CuGa2Cl8 (P21/c): calculated and measured properties

### Volume
| source | value | notes |
|---|---|---|
| r2SCAN+U+rVV10 | 25.41 Å³/atom | calculated |
| r2SCAN+rVV10 | 25.46 Å³/atom | calculated |
| experiment | 26.94 Å³/atom | diffraction |